Simulation summary

Within rVV10, triclinic C14H4F6N4 (space group P-1, triclinic) is found to have a V/N of 10.7 Å3/atom. Experimentally, it has a volume of 11.05 Å³/atom (100 K, diffraction).
Within MACE-MPA-0+D3(BJ) (machine-learned potential), triclinic Ba2LaRuO6 (space group P-1, triclinic) is found to have a V/N of 15.8 Å3/atom. Experiment gives Ba2LaRuO6 (P-1) a volume of 15.59 Å³/atom (diffraction).
Within PET-OMAD-S (machine-learned potential), Mo2ZnC (space group R-3m) is found to have a V/N of 13.0 Å3/atom.
Within BEEF-vdW, rhombohedral Cu2AgIn4 (space group R-3m, rhombohedral) is found to have a V/N of 22.6 Å3/atom.
monoclinic SnZnO2 (space group P2_1/m, monoclinic) (at 10 GPa) was studied in LDA, where its V/N equals 12.7 Å3/atom.
Within CHGNet 0.3.0 (machine-learned potential), Ir5GaAl4 (space group P4/mmm) is found to have a V/N of 13.8 Å3/atom.
monoclinic Lu2Br5 (space group P2_1/m, monoclinic) (+3% uniaxial strain along [010]) was studied in r2SCAN+D3(BJ), where its V/N equals 28.4 Å3/atom.
Within BEEF-vdW, Pd2CuIn (space group Fm-3m) is found to have a V/N of 16.2 Å3/atom.
Pb2Sn2SeS3 (space group Cmmm) (-0.5% uniaxial strain along [001]) was studied in N12, where its V/N equals 25.7 Å3/atom.
Within MS0, monoclinic ordered MgS0.5Te0.5 (space group Cm, monoclinic) is found to have a V/N of 27.9 Å3/atom.
monoclinic Sr2CaMgCu4Sb4 (space group C2/m, monoclinic) (-1% biaxial strain in the (001) plane) was studied in r2SCAN, where its V/N equals 23.4 Å3/atom.
monoclinic YScTe4 (space group C2/c, monoclinic) was studied in PET-OMAD-S (machine-learned potential), where its V/N equals 27.7 Å3/atom.
rhombohedral Hf2Nb2WC5 (space group R3m, rhombohedral) (+0.8% biaxial strain in the (0001) plane) was studied in HSE06, where its V/N equals 11.5 Å3/atom.
BiTeF (space group P3m1) was studied in r2SCAN+D3(BJ), where its V/N equals 24.7 Å3/atom.
fcc Ir (space group Fm-3m) (-3% biaxial strain in the (110) plane) was studied in MEAM (force field), where its V/N equals 13.6 Å3/atom. Experiment gives unstrained Ir (Fm-3m) a volume of 14.15 Å³/atom (diffraction).
Within MACE-MPA-0 (machine-learned potential), pyrochlore Y2Ru2O7 is found to have a V/N of 12.3 Å3/atom.
tetragonal Hf4Ru5Zn (space group P4/mmm, tetragonal) was studied in r2SCAN, where its V/N equals 16.2 Å3/atom.
Within PBEsol, rhombohedral MgIn4Sb4S (space group R3m, rhombohedral) is found to have a V/N of 32.5 Å3/atom.
Within r2SCAN, orthorhombic Co2B (space group Fddd, orthorhombic) (no spin) is found to have a V/N of 8.3 Å3/atom. Experiment gives Co2B (I4/mcm) a volume of 8.85 Å³/atom (diffraction).
cubic IrAg (space group Pm-3m, cubic) was studied in r2SCAN, where its V/N equals 15.5 Å3/atom.
Within MACE-MPA-0 (machine-learned potential), rhombohedral Y6NbS12 (space group R-3, rhombohedral) is found to have a V/N of 23.5 Å3/atom.
monoclinic AlBr2I (space group C2/m, monoclinic) was studied in HSE06+D3, where its V/N equals 30.9 Å3/atom.
Within PET-OMAD-S (machine-learned potential), tetragonal LaPd2Al2 (space group P4/nmm, tetragonal) (+0.5% biaxial strain in the (001) plane) is found to have a V/N of 19.3 Å3/atom.
Zn3Hg3Se5Te (space group C2/m) was studied in r2SCAN, where its V/N equals 23.0 Å3/atom.
Within SevenNet-0 (machine-learned potential), KGdTe2 (space group R-3m) (+0.5% uniaxial strain along [1-100]) is found to have a V/N of 37.2 Å3/atom. Experiment gives unstrained KGdTe2 (R-3m) a volume of 35.66 Å³/atom (diffraction).
Within r2SCAN+rVV10, orthorhombic MoPd5 (space group Cmmm, orthorhombic) is found to have a V/N of 14.7 Å3/atom.
Within rVV10, triclinic C7H6N4S (space group P-1, triclinic) (at 1 GPa) is found to have a V/N of 9.9 Å3/atom. In the lab, C7H6N4S (P-1) at ambient pressure shows a volume of 11.13 Å³/atom (100 K, diffraction).
monoclinic WAs2 (space group C2/m, monoclinic) was studied in r2SCAN, where its V/N equals 16.5 Å3/atom.
Within MACE-MPA-0 (machine-learned potential), tetragonal ScPt6Ag (space group P4/mmm, tetragonal) (-0.8% biaxial strain in the (001) plane) is found to have a V/N of 16.0 Å3/atom.
tetragonal CuTi4Al5 (space group P4/mmm, tetragonal) was studied in HSE06, where its V/N equals 15.5 Å3/atom.
Within PBEsol, trigonal Na2LiMnH6 (space group P-3m1, trigonal) is found to have a V/N of 11.1 Å3/atom.
Within PBEsol, rhombohedral Y2SeH4 (space group R-3m, rhombohedral) is found to have a V/N of 12.1 Å3/atom.